* rhombohedral LaAlO3, temperature: 300: Boltzmann equation in PET-MAD, on a structure that the potential relaxed and DFT didn't directionally averaged lattice contribution to the thermal conductivity at 300 K (MLFF + BTE) 12.14 W/m-K, lattice thermal conductivity along the most conductive direction at 300 K from the Boltzmann transport equation with a machine-learned potential 13.12 W/m-K, Boltzmann-transport lattice thermal conductivity κl along the poorest-conducting direction at 300 K from a machine-learned force field 11.65 W/m-K, ratio of maximum to minimum directional lattice thermal conductivity at 300 K from the Boltzmann transport equation with a machine learning interatomic potential 1.13, average isotopically pure lattice thermal conductivity at 300 K (BTE, machine-learning potential) 12.15 W/m-K, mean frequency-normalised phonon linewidth at 300 K from MLIP-based Boltzmann transport 2.10 % [measured: thermal conductivity 11.5 W/(m K) (295 K, dc heated bar)]
* Y3CuO6 in P-1: Boltzmann equation in the hybrid HSE06 coherence (tunnelling) conductivity normalised to total κL at 300 K (HSE06 + BTE) 7.00 %, anisotropy factor κ_lat(max)/κ_lat(min) at T = 300 K from the BTE with the HSE06 hybrid functional 1.42, HSE06-BTE phonon thermal conductivity at 300 K, minimised over all directions 5.09 W/m-K, HSE06 mean relative line width of the phonon modes at 300 K from the Peierls-Boltzmann equation 3.20 %, orientation-averaged phonon thermal conductivity at 300 K calculated with the HSE06 hybrid functional 6.2 W/m-K
* Cu3Ag in P4/nmm: DFT-r2SCAN rms electron velocity at the Fermi level 11.39 10⁵ m/s, unscreened plasma frequency along a 8.73 eV, b-axis plasma energy ħω_p 8.73 eV, ħω_p,c 8.38 eV
* CaCo2O4 in P2_1/m, temperature: 300: DFT-HSE06 largest principal value of the lattice thermal conductivity tensor at 300 K (HSE06, phonon BTE) 41.57 W/m-K, direction-averaged LTC in the isotopically pure limit at 300 K (phonon BTE at the HSE06 level) 32.22 W/m-K, proportion of heat-carrying phonon scattering due to 4-phonon interactions at 300 K (Peierls-Boltzmann equation, HSE06 hybrid functional) 3.0 %, thermal-conductivity-weighted median phonon mean free path at 300 K from HSE06 BTE calculations 52.0 nm, 300 K lattice thermal conductivity (LTC) along a from the Peierls–Boltzmann equation using HSE06 41.57 W/m-K, phononic thermal conductivity κph parallel to the crystallographic b axis at 300 K from the BTE at the HSE06 level 37.81 W/m-K